rev-vdW-DF2 gives α-tantalum hemicarbide (10-10) in P-3m1, trigonal (d_slab = 10.7 Å) a mean density of states in a window of roughly ±0.2 eV centred on E_F of 0.682 states/eV per atom.

HSE06@PBE gives bismuth(III) phosphate (001) in Cmcm, orthorhombic (d_slab = 14.4 Å) an EA of 2.93 eV.

DFT (PBEsol) gives B11 ZrAg (100) (d_slab = 8.6 Å) a surface energy σ of 1.85 J m⁻².

PET-OMAD-S (machine-learned potential) predicts that the (0001) surface of SnGe in P-6m2 (14.4 Å film, hydrogen-capped) has a surface formation energy with respect to the bulk and H2 molecules of 0.436 J m⁻².

MACE-MPA-0 (machine-learned potential) gives MgCd2ZnO4 (11-20) in P3m1, trigonal (d_slab = 5.1 Å) a surface energy σ of 0.80 J m⁻².

DFT-LDA predicts that the (11-20) surface of R8 Ge in R-3 (17.5 Å film, hydrogen-capped) (remark: doubtful) has a mean density of states in a window of roughly ±0.2 eV centred on E_F of 0.044 states/eV per atom.

DFT-LDA gives a two-dimensional crystal of CdI2-type magnesium iodide in P-3m1, trigonal (N = 3 layers) an ionization potential (IP) of 6.69 eV.

DFT (PBE) predicts that the (100) surface of HfZrO4 in Pmmn (3.6 Å film) has a nearest-neighbor distance averaged over all atoms of 1.994 Å, a slab thickness between the outermost nuclei of 1.914 Å and a minimum nearest-neighbour distance of 1.983 Å.

r²SCAN+rVV10 gives ZnAlCrS4 in Imma, orthorhombic a magnetic moment per atom of 0.43 μB/atom.

MACE-MPA-0 (machine-learned potential) predicts that niobium arsenide (110) in I4_1md, tetragonal (d_slab = 3.6 Å) has a surface energy σ of 1.48 J m⁻².

r2SCAN meta-GGA gives O3-sodium cobalt oxide a computed band gap of 1.69 eV.

When ZnGeN2 (Pna21) is measured, the band gap is 3.4 eV (photoluminescence). DFT (PBEsol) gives zinc germanium nitride in P2_1/c, monoclinic a computed band gap of 1.57 eV.

r2SCAN meta-GGA predicts that a sheet of ZrTiN2Cl2 in P2/m (1 layer) (remark: doubtful: it includes the strain energy of another functional's geometry) has a ΔH_f of -1.95 eV per atom.

SevenNet-0+D3(BJ) (machine-learned potential) gives a two-dimensional crystal of Sn2GeSe6 in P-31m, trigonal (1L) an energy of cleavage of 0.29 J m⁻².

RPBE gives a thin film exposing the (110) face of iron monoaluminide (~8 Å thick) a work function of 4.29 eV.

In experiments on GaP (P63mc), a = 3.842, c = 6.335 Å (nanostructure, synchrotron X-ray diffraction). In experiments on GaP (cubic -43m, F-43m), the density is 4130 kg/m³. DFT (PBEsol) gives wurtzite gallium(III) phosphide an a of 3.833 Å, a unit-cell parameter c of 6.319 Å, a density of 4.160 g cm⁻³, a nearest-neighbor distance averaged over all atoms of 2.352 Å and a P–neighbour distance averaged over the 4 closest atoms of 2.355 Å.

PET-OMat-S+D3(BJ) (machine-learned potential) predicts that GaAlSb2 in R3m, rhombohedral has a ΔH_f of -0.07 eV per atom.

DFT-LDA predicts that a sheet of PbO in Pmn21 (1 layer) has an EA of 2.76 eV.

HSE06@PBE predicts that NbS2Cl2 in C2/m, monoclinic has a computed minimum direct band gap of 2.217 eV.

PBE+D3 gives Al on the Si site (site 1 of 2) in GeSi3O8 in P2/m, monoclinic (substituted fraction x = 1/12) (remark: doubtful: it includes the strain energy of another functional's geometry) a substitutional energy of 0.68 eV.

PET-OMat-S (machine-learned potential) gives NiSiAs (110) in F-43m, cubic (d_slab = 5.9 Å) a surface energy σ of 0.67 J m⁻².

DFT (PBEsol) predicts that the (110) surface of HfZrN2 in P4/mmm (9.1 Å film) has a work function of 2.23 eV.

DFT (PBE) gives TiMo (100) in Cmmm, orthorhombic (d_slab = 4.8 Å) a work function of 3.52 eV.

DFT (PBE) predicts that Cd3ZnSe4 in P-43m, cubic has a computed largest spacing between adjacent energy levels near the Fermi level of 0.736 eV and a computed energy of the lowest unoccupied state relative to the highest occupied state of 0.736 eV.